| Compound | Symmetry | System | Method | Remark | top zone-centre optical mode [cm^-1] | expt. |
|---|---|---|---|---|---|---|
| Hg3S2Te | I-4m2 | - | Stillinger-Weber (force field) | without LO-TO splitting | 341 | - |
| V3WC4 | P-3m1 | - | GFN1-xTB (tight binding) | without LO-TO splitting | 582 | - |
| MoNbN2 | R-3m | - | PET-OMat-S (machine-learned potential) | without LO-TO splitting | 518 | - |
| MgBrI | P3m1 | +1.6% uniaxial strain along [11-20] | PBE+D3(BJ) | without LO-TO splitting | 275 | - |
| Hf3La4O12 | R-3 | - | MACE-MPA-0 (machine-learned potential) | without LO-TO splitting | 718 | - |
| Sn3Y | Fm-3m | - | PW91 | without LO-TO splitting | 98 | - |
| cadmium chloride | R-3m | +0.75% uniaxial strain along [1-100] | PET-OMat-S+D3(BJ) (machine-learned potential) | without LO-TO splitting | 221 | - |
| Bi2LaLi3 | P-3m1 | +1% biaxial strain in the (0001) plane | PET-OMat-S (machine-learned potential) | without LO-TO splitting | 327 | - |
| InSc2N3 | P-3m1 | -2% biaxial strain in the (10-10) plane | r2SCAN | without LO-TO splitting | 671 | - |
| BiY2O2 | I4/mmm | -0.75% biaxial strain in the (001) plane | LDA | without LO-TO splitting | 570 | - |
| ordered CdSe0.5S0.5 | P-4m2 | +1.5% biaxial strain in the (001) plane | PBEsol | without LO-TO splitting | 250 | - |
| NaLuS2 | R-3m | - | r2SCAN | without LO-TO splitting | 290 | - |
| Co3PdGe4 | Pm | - | PET-OMat-S (machine-learned potential) | without LO-TO splitting | 292 | - |
| zincblende mercury selenide | F-43m | - | PBEsol | without LO-TO splitting | 125 | highest zone-centre phonon 132 cm⁻¹ (far-infrared reflectivity) |
| ZrRbCsI6 | F-43m | - | PBE | without LO-TO splitting | 178 | - |
| Al2ScLaO6 | P21/c | - | SevenNet-0+D3(BJ) (machine-learned potential) | without LO-TO splitting | 844 | - |
| niobium nitride | I41md | - | PBE | without LO-TO splitting | 570 | - |
| BaPbSn2O6 | Amm2 | - | PBEsol | without LO-TO splitting | 692 | - |
| Cs3Sr | Pm-3m | - | PBEsol | without LO-TO splitting | 52 | - |
| cubic perovskite strontium titanate | - | +0.5% uniaxial strain along [001] | PBE | without LO-TO splitting | 509 | unstrained SrTiO3 (cubic perovskite, Pm-3m): highest zone-centre phonon 544 cm⁻¹ (single crystal, 300 K, infrared ellipsometry) |
| hexagonal-diamond Ge | P63/mmc | - | r2SCAN | without LO-TO splitting | 299 | highest zone-centre phonon 299 cm⁻¹ (4-layer polytype, powder, Raman) |
| MgHg2PbS4 | P3m1 | - | MACE-MPA-0+D3(BJ) (machine-learned potential) | without LO-TO splitting | 319 | - |
| L12-ordered CuAu3 | - | +2% uniaxial strain along [001], other dimensions held | EAM (force field) | without LO-TO splitting | 148 | - |
| InYSc8N10 | P-1 | - | MACE-MPA-0 (machine-learned potential) | without LO-TO splitting | 623 | - |